DFT results

When CuNb₃ in P4/nmm is calculated with HSE06, the calculated band gap is 0.00 eV.
We ran r2SCAN on V4Pd4AgAu3 in C2 (-1% biaxial strain in the (001) plane) and found that its calculated band gap is 0.00 eV.
When SnC in Fm-3m is calculated with TM, the calculated band gap is 0.00 eV.
When TlFeO₃ in R3̄ (shear strain of +0.75% between the [11̄00] and [112̄0] directions) is calculated with HSE06, the calculated band gap is 0.00 eV.
We ran rSCAN on NiCa₄O₆ in R3̄c and found that its calculated band gap is 1.74 eV.
We ran r2SCAN on Co₂LiIO₆ in R3 (+0.75% biaxial strain parallel to (101̄0)) and found that its calculated band gap is 0.69 eV.
We ran LDA on VNbCr₂O₈ in Pmmm (in the Ti₂NbVO₈ lattice) and found that its calculated band gap is 0.00 eV.
We ran ωB97X on C₂₈H₂₆N₄S₄ in P1̄ (under 3 GPa) and found that its calculated band gap is 4.46 eV.
When ordered Cs₀.₅Rb₀.₅VN₂ in F4̄3m (-1.2% biaxial strain parallel to (001)) is calculated with HSE12, the calculated band gap is 1.55 eV.
When Pb₂RuCaO₆ in R3̄ (R3̄-ordered, unlike-pair fraction 57%) is calculated with PBEsol+DMFT, the calculated band gap is 0.00 eV.
We ran AM05 on Pb₄ZnS₄Se in P1 and found that its calculated band gap is 0.97 eV.
We ran B3LYP on delafossite GaCuO₂ in R3̄m (shear strain of +2.25% between the [11̄00] and [0001] directions) and found that its calculated band gap is 2.85 eV. Experiment gives unstrained GaCuO2 (R-3m) a band gap of 2.55 eV (powder, optical absorption).
When ScYOS₂ in P4/nmm is calculated with r2SCAN, the calculated band gap is 0.27 eV.
We ran HSE03 on CuAg₃Se₂ in R32 (-1% biaxial strain parallel to (112̄0)) and found that its calculated band gap is 0.33 eV.
We ran MVS on MgVSbO6 in Cm and found that its calculated band gap is 2.27 eV.
We ran PBEsol on Ge₃Si₄C₃ in R3m (under uniaxial strain of +4.5% in the [112̄0] direction) and found that its calculated band gap is 0.00 eV.
When ordered Sr₀.₅Ca₀.₅Lu₂O₄ in Amm2 is calculated with r2SCAN, the calculated band gap is 3.46 eV.
We ran HSE06 on CuCAsS in R3m and found that its calculated band gap is 1.13 eV.
We ran HSE06 on MnCoIn in I4mm and found that its calculated band gap is 0.00 eV.
When cubic double perovskite UZnBa₂O₆ is calculated with HSE06, the calculated band gap is 3.63 eV.
When NiFeAs in P6̄2m (spin-parallel state) is calculated with optB86b-vdW, the calculated band gap is 0.00 eV.
We ran HSEsol on D019 Co₃W (-2.4% biaxial strain parallel to (0001)) and found that its calculated band gap is 0.00 eV.
We ran HSEsol on NbAs in I4₁md and found that its calculated band gap is 0.00 eV. In the lab, it shows a band gap of 0 eV (a metal, no gap).
When BiSnIn₂Au in P3m1 ((0001)-plane biaxial strain: +3%, cell clamped out of plane) is calculated with HSE06, the calculated band gap is 0.00 eV.